Calculated properties

When Mg2CdZn2Te5 (R3m) is calculated with PET-OMat-S (machine-learned potential) (remark: without LO-TO splitting), the highest zone-center phonon is 273 cm-1.

We ran PBEsol on Rb2Ca2SbBi (No. 99) (+3% uniaxial deformation along [100], cell otherwise fixed) (remark: without LO-TO splitting) and found that its highest zone-center phonon is 189 cm-1.

When Ca2AsPS6 (R3) (+0.5% biaxial strain in the (0001) plane) is calculated with rVV10 (remark: without LO-TO splitting), the highest zone-center phonon is 529 cm-1.

When KHg2GaTe4 (No. 121) is calculated with r2SCAN (remark: without LO-TO splitting), the highest zone-center phonon is 213 cm-1.

When TiS2 (No. 136) is calculated with LDA+U (remark: without LO-TO splitting), the highest zone-center phonon is 405 cm-1.

As measured, unstrained InSe (P-6m2) has a highest zone-centre phonon of 226 cm⁻¹ (Raman scattering). We ran rVV10 on ε-InSe (No. 187) (+0.8% uniaxial deformation along [0001]) (remark: doubtful: differences from other cells or methods may come from unequal k-meshes, smearings or other settings; without LO-TO splitting) and found that its highest zone-center phonon is 211 cm-1.

We ran r2SCAN on Ru3CdSiGe (I4/mmm) (on the lattice of Ru3ZnSiGe) (remark: without LO-TO splitting) and found that its highest zone-center phonon is 377 cm-1.

When B2 CoAl (shear strain of +2.4% between the [110] and [001] directions) is calculated with r2SCAN (remark: without LO-TO splitting), the highest zone-center phonon is 366 cm-1.

We ran HSE12 on Rb2CdF4 (No. 139) (remark: without LO-TO splitting) and found that its highest zone-center phonon is 403 cm-1.

We ran SevenNet-l3i5 (machine-learned potential) on Ag2CdSnS2Se2 (No. 42) (remark: without LO-TO splitting) and found that its highest zone-center phonon is 284 cm-1.

We ran HSE06 on Ta2CoAl3 (R-3m) (+0.5% uniaxial strain along [11-20]) (remark: without LO-TO splitting) and found that its highest zone-center phonon is 546 cm-1.

When Sn2GeSi5 (No. 111) is calculated with SevenNet-0 (machine-learned potential) (remark: without LO-TO splitting), the highest zone-center phonon is 390 cm-1.

We ran HSE06 on RbCaSbI6 (No. 149) (remark: without LO-TO splitting) and found that its highest zone-center phonon is 184 cm-1.

We ran r2SCAN on GaAl6BN8 (No. 115) (+1% biaxial strain parallel to (001)) (remark: without LO-TO splitting) and found that its highest zone-center phonon is 836 cm-1.

We ran rVV10 on In2TeS4 (No. 12) (remark: without LO-TO splitting) and found that its highest zone-center phonon is 326 cm-1.

We ran PBEsol on Hf3VC4 (No. 139) (remark: without LO-TO splitting) and found that its highest zone-center phonon is 692 cm-1.